formula, symmetry, system, method, remark, result, experiment
Sn5Si2C, "P3m1, No. 156", -, HSE06, -, volume 26.0 Å³ per atom, -
ZnAl2SnBi4, "I-42m, No. 121", -, r2SCAN, -, volume 33.5 Å³ per atom, -
LiInS2 (lithium indium sulfide), "R-3m, No. 166", -, PBEsol+D3, -, E_form -1.13 eV atom⁻¹, -
ZrSe3, P21/m, -2% uniaxial strain along [010], GFN1-xTB (tight binding), without LO-TO splitting, highest-frequency Γ mode without LO–TO splitting 251 cm^-1, "unstrained ZrSe3 (monoclinic quasi-1D ZrSe3, P21/m): highest zone-centre phonon 302 cm⁻¹ (300 K, Raman scattering)"